Calculated properties

Compound & Space group & Case & Functional & Computed E$_{gap}$ [eV] & lab value \\
\hline
titanium orthosilicate & P2$_{1}$ & on the lattice of SiGeO4 & B3LYP & 6.29 & - \\
cubic gallium nitride & - & - & GW (G₀W₀@LDA) & 2.75 & band gap 3.27 eV (sphalerite) \\
moganite (silica) & C2/c & - & DFT (PBEsol) & 5.65 & SiO2 (P3221): optical gap 8.5 eV (the onset of absorption, not the exciton's peak, at 80 K, by optical absorption, on a single crystal) \\
InAlPAs & R3m & - & HSE06@PBE & 1.97 & - \\
ordered Sc$_{0.5}$Al$_{0.5}$N & P4/mmm & +1% biaxial strain in the (110) plane & DFT (r2SCAN) & 1.18 & - \\
Mo2SSe3 & - & sheet, +0.8% biaxial strain in its plane & HSE06@PBE & 1.84 & - \\
InGaP2 & P3m1 & - & GW (G₀W₀@PBE) & 1.38 & Ga0.5In0.5P (alloy, F-43m): band gap 1.9 eV (298 K, direct, random alloy (disordered Ga/In)) \\
Ba2LaNbO6 & Fm-3m & - & HSEsol & 4.52 & - \\
tin zinc sulfide SnZn$_{3}$S$_{4}$ & Pm & - & PBE0@PBE & 3.01 & - \\
K5CuSb2 & R-3m & +2.4% biaxial strain in the (0001) plane & PBEsol0 & 1.95 & - \\
Sr2TaSnO6 & P4/mmm & - & SCAN & 0.00 & - \\
titanium tungsten oxide TiWO$_{5}$ & I4mm & - & PW91 & 0.72 & - \\
ordered Hf$_{0.4}$Zr$_{0.6}$O$_{2}$ & I4/mmm & - & PW91 & 3.38 & - \\
tungsten mononitride & P6$_{3}$mc & started as wurtzite & DFT (PBE) & 0.00 & - \\
alpha-Ga4GeO8 & C2/m & +4.5% shear strain between [010] and [001] & HSE06@PBE & 4.07 & - \\
ordered AlSe$_{0.75}$S$_{0.25}$ & P3m1 & +1.6% biaxial strain in the (0001) plane & r2SCAN+rVV10 & 1.36 & - \\
pyrite iridium oxide & - & - & rVV10 & 0.00 & IrO2 (rutile, P42/mnm): band gap 0 eV (metallic, no gap) \\
rock-salt lanthanum arsenide & Fm$\bar{3}$m & - & HSE06+D3(BJ)+SOC & 0.00 & - \\
orthorhombic germanium monosulfide & Pnma & - & DFT (PBEsol) & 0.99 & band gap 1.8 eV (orthorhombic) \\
SnSi7C8 & Cm & at 3 GPa & mBJ & 2.36 & - \\
SnHfSi2O8 & Imm2 & +1.6% biaxial strain in the (001) plane, other dimensions held & DFT (PBEsol) & 2.64 & - \\
C$_{7}$Sn & Cm & - & DFT (PBEsol) & 0.00 & - \\
cadmium mercury magnesium selenide CdHgMg$_{2}$Se$_{4}$ & Pmm2 & +4.5% shear strain between [010] and [100] & HSE06@PBE & 1.69 & - \\
SnGe3SSe3 & Pm & - & GW (G₀W₀@PBE) & 0.87 & - \\